DFT results

Task: estimate the PBEsol result for zirconium aluminum carbide (ZrAlC2) (P4/mmm, #123).
Answer: density 5.138 g/cc, average nearest-neighbor distance ⟨d_NN⟩ 2.212 Å, a-axis length 3.223 Å, length of lattice vector c 4.424 Å and average distance from the Zr site to its 6 nearest neighbors 2.257 Å

In the lab, unstrained FMg2N (I41/amd) shows a = 4.186, c = 10.042 Å (diffraction). In the lab, unstrained FMg2N (tetragonal, I41/amd) shows a density of 3.07 g/cm³ (X-ray density, powder X-ray diffraction).
Q: What does PBEsol give for L-FMg2N ((110)-plane biaxial strain: +2%)?
A: The a-axis length is 4.209 Å, the length of lattice vector c is 10.22 Å, the density is 2.996 g/cc, the average nearest-neighbor distance ⟨d_NN⟩ is 2.141 Å, the minimum first-shell coordination distance d_min of Mg is 2.141 Å and the maximum first-shell bond length around magnesium is 2.163 Å.